Computed values

Task: estimate the VASP (PBEsol with hybrid band edges) result for CuI with 33% CuBr, doped with 10^16.5 cm⁻³ Li, grown at 350 °C with anion share 1.
Answer: log10 of the hole concentration in cm⁻³ 18.96, acceptor ionization energy E$_{A}$ 0.179 eV and log₁₀ of the concentration of compensating charges in cm⁻³ 18.49

Q: What does PBE give for TaC/HfO$_{2}$ (2.75 nm)/SiO$_{2}$ (0.5 nm) gate stack with 3 N in the oxygen plane and 1 Nb plus 3 Ru in the contact plane?
A: The work of separation is 5.26 J m⁻².

As measured, In2S3 (P-3m1) has a density of 4.75 g/cm³ (γ, layered, stabilised with As). As measured, In2S3 (I41/amd) has a cohesive energy of 3.45 eV per atom (heats of formation).
Q: What does r2SCAN+rVV10 give for trigonal indium sulphide?
A: The density is 4.78 g/cm3, the ΔE vs. competing phases is 35 meV per atom and the E$_{coh}$ is 3.64 eV atom⁻¹.

Q: What does VASP (PBEsol with hybrid band edges) give for a crystal of WS$_{2}$ grown at anion share 0.6 and a temperature of 600 °C, with tantalum doping of 10^20.6 per cm³?
A: The log10 of the hole concentration in cm⁻³ is 20.60 and the supersaturation (μ − μ$_{sat}$) is 0.280 eV.

Q: What does VASP (PBEsol with hybrid band edges) give for 42% ZnS-alloyed ZnSe (dopant: Na at 10^19.4/cm³, T$_{growth}$: 300 °C, anion share: 0.31, hydrogen pressure during growth: 10^0 bar) (remark: hydrogen from H2 or its compound with the anion, whichever gives it the lower chemical potential)?
A: The log₁₀ of the concentration of compensating charges in cm⁻³ is 16.85 and the supersaturation (μ − μ$_{sat}$) is 0.575 eV.

Task: estimate the r2SCAN result for KAc$_{2}$Te$_{3}$ (space group P$\bar{3}$m1, #164).
Answer: cell volume per atom 40.2 Å3/atom

Q: What does r2SCAN give for a neutral missing O atom in NaBiNi$_{2}$O$_{6}$ (space group P312, #149)?
A: The net magnetic moment of the vacancy supercell relative to the pristine supercell is 0.00 μ_B.

In experiments on ZrNi2Si2 (I4/mmm), the volume is 13.61 Å³/atom (diffraction).
Task: estimate the r2SCAN result for ZrNi$_{2}$Si$_{2}$ (space group I4/mmm, #139).
Answer: cell volume per atom 13.6 Å3/atom

Task: estimate the HSE06 result for Pb2CdTeO6 (space group R-3).
Answer: calculated min. direct gap 4.15 eV

Task: estimate the r2SCAN+rVV10 result for BaS$_{2}$ (barium disulfide) (space group C2/c, #15).
Answer: formation energy -1.69 eV atom⁻¹

Task: estimate the r2SCAN+rVV10 result for GdSeI (space group Pmmn, #59).
Answer: cell volume per atom 35.9 Å3/atom

Q: What does HSE06 give for CsIn2F7 (space group Cmmm)?
A: The calculated min. direct gap is 6.08 eV.

Q: What does r2SCAN give for the (103) facet of RbPd$_{2}$P$_{2}$ (space group I4/mmm, #139)?
A: The surface energy is 0.46 J m⁻².

Q: What does r2SCAN give for Ti5(CN2)N5 (space group P4/mmm)?
A: The formation energy is -1.44 eV atom⁻¹.

Task: estimate the HSE06+D3 result for YBi$_{2}$O$_{4}$F (space group R$\bar{3}$m, #166).
Answer: cell volume per atom 14.5 Å3/atom

Q: What does PBE give for CsBa4Au5 (space group Cmcm)?
A: The density is 7.70 g/cm3, the ΔE vs. competing phases is 16 meV per atom, the E$_{coh}$ is 3.01 eV atom⁻¹ and the density of states at the Fermi energy is 0.62 per eV per atom.

Q: What does r2SCAN (on a learned potential's structures, which DFT didn't relax again where its forces were small, with any size correction from that potential's own relaxations) give for spinel magnesium cobaltite (ion: Mg, by: vacancy, directions: 3)?
A: The activation barrier for magnesium vacancy migration in three dimensions is 0.53 eV.

Task: estimate the r2SCAN result for TlPb$_{2}$Br$_{4}$Cl$_{3}$ (space group C2/m, #12).
Answer: calculated E$_{gap}$ 1.93 eV

Q: What does RPBE give for NaLaTi$_{2}$O$_{6}$ (sodium lanthanum titanate) (space group P2$_{1}$/m, #11) (compare: structure)?
A: The volume calculated with the RPBE functional is 12.95 Å3/atom and the RPBE enthalpy of formation ΔH$_{f}$ at 0 K is -2.837 eV atom⁻¹.

Q: What does r2SCAN+rVV10 give for LiBiOCl$_{2}$ (space group P4/nmm, #129)?
A: The calculated min. direct gap is 3.56 eV.

Q: What does drift-diffusion with HSE06 capture coefficients and radiative matrix elements give for Ba in 30 nm of Al6Ga16In14N36?
A: The log₁₀ of the internal quantum efficiency η$_{i}$ at J = 10 A/cm² is -0.735 %.

When AgBr (Fm-3m) is measured, the band gap is 2.5 eV (powder, UV-vis diffuse reflectance).
Task: estimate the an optimally tuned hybrid with spin-orbit coupling result for bromargyrite (silver(I) bromide).
Answer: calculated E$_{gap}$ 2.82 eV

Task: estimate the r2SCAN+rVV10 result for GdOI (space group R$\bar{3}$m, #166).
Answer: cell volume per atom 24.1 Å3/atom

Q: What does r2SCAN+rVV10 give for NaLaSiSe$_{4}$ (space group I$\bar{4}$, #82)?
A: The cell volume per atom is 26.0 Å3/atom.

Task: estimate the PBEsol, at the excited state's structure result for alpha-Sr3(PO4)2 (space group R-3m).
Answer: depth of the Ce³⁺ 5d level below the conduction band minimum 1.74 eV

Task: estimate the VASP (PBEsol with hybrid band edges) result for WS2 with 30% MoS2, doped with 10^19.5 cm⁻³ Nb, grown at 900 °C with anion share 1 and 10^−4 bar of hydrogen, annealed at 550 °C (remark: hydrogen from H2 or its compound with the anion, whichever gives it the lower chemical potential; in holes, at the solubility limit).
Answer: log10 doping limit (cm⁻³) 19.73

Task: estimate the r2SCAN result for Ca$_{3}$Ag$_{2}$Si$_{4}$ (space group P$\bar{6}$2m, #189).
Answer: formation energy -0.46 eV atom⁻¹

Task: estimate the r2SCAN result for Mg$_{3}$Pd$_{2}$Hg (space group P4/mmm, #123).
Answer: formation energy -0.56 eV atom⁻¹

Q: What does PBE give for NiRhGa$_{3}$ (space group P3m1, #156)?
A: The cell volume per atom is 15.1 Å3/atom.

Q: What does our DFT code (PBEsol) give for GaAs: GaAs with 1 B and 2 H added, and 1 Ga removed, in charge state −2, structure 2fd224?
A: The energy relative to the starting structure is -0.76 eV.

In the lab, Ca3Al2Si3O12 (Ia-3d) shows a volume of 10.39 Å³/atom (diffraction).
Task: estimate the r2SCAN+rVV10 result for Ca3Al2Si3O12 (space group Ia-3d).
Answer: cell volume per atom 10.3 Å3/atom

Task: estimate the PET-MAD (on structures that it relaxed, not DFT) result for the (010) surface of GdCoGe (space group Pnma).
Answer: energy barrier for dissociating gaseous NH$_{3}$ on the surface from a machine learning force field (MLFF), with structures optimised by the same model 0.00 eV and dissociation barrier of adsorbed NH$_{3}$ (MLIP, on MLIP-relaxed structures) 0.70 eV